{"formula": "β-iron monoboride", "xc": "PW91", "remark": "doubtful: it includes the strain energy of another functional's geometry", "formation energy [eV/atom]": -0.4, "measured": "formation enthalpy -71.1 kJ/mol (298 K)"}
{"formula": "In5Al3As2Sb6", "sg": "Pm", "xc": "r2SCAN", "remark": "doubtful: it includes the strain energy of another functional's geometry", "formation energy [eV/atom]": -0.3}
{"formula": "ThCr2Si2-type Pd2BaAs2", "xc": "LDA", "remark": "doubtful: it includes the strain energy of another functional's geometry", "formation energy [eV/atom]": -0.8}
{"formula": "chalcopyrite copper gallium disulfide", "sg": "I-42d", "xc": "PBE", "formation energy [eV/atom]": -0.6}
{"formula": "monoclinic NiMnCu2As2", "sg": "P2_1/m", "xc": "PBE", "formation energy [eV/atom]": 0.0}
{"formula": "orthorhombic zirconium diarsenide (ZrAs2)", "sg": "Pnma", "xc": "PBE", "remark": "doubtful: it includes the strain energy of another functional's geometry", "formation energy [eV/atom]": -0.9}
{"formula": "rhombohedral ordered AlP0.5As0.5", "sg": "R3m", "xc": "r2SCAN", "remark": "doubtful: it includes the strain energy of another functional's geometry", "formation energy [eV/atom]": -0.7}
{"formula": "tetragonal calcium tin oxide (CaSnO3)", "sg": "I4/mcm", "xc": "SevenNet-l3i5+D3(BJ) (machine-learned potential)", "formation energy [eV/atom]": -2.3}
{"formula": "2H-MoTe2", "sg": "P63/mmc", "case": "sheet, 1 layer", "xc": "PBE", "remark": "doubtful: it includes the strain energy of another functional's geometry", "formation energy [eV/atom]": -0.3}
{"formula": "monoclinic MoW3S5TeSe2", "sg": "Pm", "xc": "rev-vdW-DF2", "formation energy [eV/atom]": -0.8}
{"formula": "rutile GeO2", "sg": "P42/mnm", "xc": "r2SCAN", "remark": "doubtful: it includes the strain energy of another functional's geometry", "formation energy [eV/atom]": -1.8, "measured": "formation enthalpy -580 kJ/mol (tetragonal, 298 K)"}
{"formula": "trigonal Ga2AlAs3", "sg": "P3m1", "xc": "r2SCAN+D3(BJ)", "remark": "doubtful: it includes the strain energy of another functional's geometry", "formation energy [eV/atom]": -0.5}
{"formula": "tetragonal Cd2HgMgTe4", "sg": "I-4", "xc": "PBEsol", "formation energy [eV/atom]": -0.4}
{"formula": "cubic ZnMgK2F6", "sg": "Fm-3m", "xc": "PET-MAD-S 1.6 (machine-learned potential)", "formation energy [eV/atom]": -3.2}
{"formula": "ZrTi3", "sg": "P63/mmc", "xc": "r2SCAN", "remark": "doubtful: it includes the strain energy of another functional's geometry", "formation energy [eV/atom]": 0.0}
{"formula": "B20 CoGe", "sg": "P213", "xc": "PBE", "remark": "doubtful: it includes the strain energy of another functional's geometry", "formation energy [eV/atom]": -0.1}
{"formula": "orthorhombic Pb3In3Na2", "sg": "Pmmm", "xc": "PET-OMat-S (machine-learned potential)", "formation energy [eV/atom]": -0.1}
{"formula": "α-tungstic oxide", "sg": "P4/ncc", "xc": "PBEsol", "formation energy [eV/atom]": -2.2, "measured": "WO3 (P21/c): formation enthalpy -842.9 kJ/mol"}
{"formula": "cubic zirconium monogermanide (ZrGe)", "sg": "Fm-3m", "xc": "r2SCAN", "remark": "doubtful: it includes the strain energy of another functional's geometry", "formation energy [eV/atom]": -0.9}
{"formula": "cubic Co4PdNiS8", "sg": "F-43m", "xc": "LDA", "formation energy [eV/atom]": -0.7}
{"formula": "1T-vanadium(IV) sulfide", "sg": "P-3m1", "case": "isolated sheet, layer number N = 1", "xc": "LDA", "formation energy [eV/atom]": -1.0}
{"formula": "tetragonal Cu2ZrSc", "sg": "P4/mmm", "xc": "MACE-MPA-0 (machine-learned potential)", "formation energy [eV/atom]": -0.2}
{"formula": "rhombohedral ordered Mg0.5Zn0.5O", "sg": "R3m", "xc": "PBEsol", "formation energy [eV/atom]": -2.1}
{"formula": "rhombohedral ordered GaTe0.5Se0.5", "sg": "R3m", "xc": "PBEsol+D3(BJ)", "remark": "doubtful: it includes the strain energy of another functional's geometry", "formation energy [eV/atom]": -0.3}